First-principles data

| formula | symmetry | functional | calculated band-gap energy [eV] | experiment |
|---|---|---|---|---|
| cubic perovskite CsF$_{3}$Sn | - | DFT-HSE06 | 2.32 | - |
| AlH$_{5}$Mg | C222$_{1}$ | DFT-r2SCAN | 3.92 | - |
| F$_{6}$TiZn | R$\bar{3}$ | DFT-HSE06 | 6.47 | - |
| CuSe | P-3m1 | DFT-PBE | 0.00 | - |
| BaSrPtHg | F-43m | DFT-r2SCAN | 0.00 | - |
| Ca$_{2}$F$_{7}$Y | C2 | DFT-HSE06 | 9.41 | - |
| Ca$_{2}$O$_{8}$SrV$_{2}$ | R$\bar{3}$ | DFT-HSE06 | 5.32 | - |
| HInSiSr | P$\bar{3}$m1 | DFT-HSE06 | 0.70 | - |
| As$_{2}$BiO$_{8}$Tl | I$\bar{4}$ | DFT-HSE06 | 2.68 | - |
| O$_{3}$W | P2$_{1}$/c | DFT-HSE06 | 3.25 | O3W (γ, monoclinic I): band gap = 2.6 eV (298 K) |
| Cl$_{4}$MgRb$_{2}$ | I4/mmm | DD-r2SCANH with spin-orbit coupling | 8.55 | - |
| Ti2Rh | I4/mmm | r2SCAN+rVV10 | 0.00 | Ti2Rh (phase not stated): band gap = 0 eV (a metal, no gap) |
| KNa4Cl5 | R-3m | DFT-r2SCAN | 5.83 | - |
| Y3O4Br | Cmcm | DFT-r2SCAN | 4.97 | - |
| BaBrO$_{2}$Sb | P4/nmm | r2SCAN+rVV10 | 1.25 | - |
| I$_{2}$Mg | P4$_{2}$/nmc | DD-RSH-CAM with spin-orbit coupling | 5.43 | - |
| Ca$_{3}$In$_{2}$O$_{6}$ | C2 | DFT-r2SCAN | 3.31 | - |
| CdNpSn$_{2}$ | P4/mmm | DFT-r2SCAN | 0.00 | - |
| KLaSe$_{4}$Si | P2$_{1}$ | DFT-HSE06 | 2.99 | - |
| F$_{2}$S$_{2}$Zn$_{3}$ | C2/c | DFT-HSE06 | 3.83 | - |
| K$_{2}$O$_{2}$Zn | Ibam | DFT-HSE06 | 3.81 | - |
| orthorhombic Ca$_{2}$Si | - | DFT-HSE06 | 0.71 | band gap = 0.9 eV (298 K, from conductivity slope or optical absorption edge, not stated which) |
| C$_{2}$Nb$_{3}$S$_{2}$ | P$\bar{3}$m1 | DFT-r2SCAN | 0.00 | - |
| huttonite (O$_{4}$SiTh) | - | DFT-HSE06 | 6.98 | - |
| BiCuW2O8 | P-1 | DFT-HSE06 | 2.28 | smallest direct gap = 1.95 eV (triclinic, powder, UV-vis absorption) |
| GaI$_{2}$Li | P2$_{1}$/m | DFT-HSE06 | 1.73 | - |
| CrB-type SiY | - | DFT-r2SCAN | 0.00 | band gap = 0 eV (metallic, no gap) |
| CoO$_{6}$Sr$_{3}$Y | R$\bar{3}$c | DFT-r2SCAN | 2.27 | - |
| half-Heusler AsIrTi | F$\bar{4}$3m | DFT-HSE06 | 1.62 | - |
| I$_{4}$Tl$_{2}$Zn | P2$_{1}$/m | DFT-HSE06 | 3.52 | - |
| UTiO5 | Pbcm | DFT-HSE06 | 2.41 | - |
| LaLiS$_{4}$Si | Ama2 | DFT-HSE06 | 3.55 | band gap = 3.71 eV |